Simulation summary

* BiScTe (P4/nmm): HSE06 V/N 27 Å³/atom
* HfCaN2 (I41/amd): r²SCAN V/N 13 Å³/atom
* pyrite-type PbO2 (Pa-3): GGA-PBEsol V/N 13 Å³/atom [measured: PbO2 (P42/mnm): volume 13.87 Å³/atom (diffraction)]
* TiSn2S2Se4 (P3m1): rVV10 V/N 24 Å³/atom
* TaPb2YO6 (I4/m), at 6 GPa: r²SCAN V/N 14 Å³/atom
* Al3B5N8 (P-6m2), at 8 GPa: rev-vdW-DF2 V/N 10 Å³/atom
* Pd3AgNb6 (Amm2): GGA-PBEsol V/N 17 Å³/atom
* LaSb (P63/mmc): GGA-PBEsol V/N 42 Å³/atom [measured: LaSb (Fm-3m): volume 34.17 Å³/atom (diffraction)]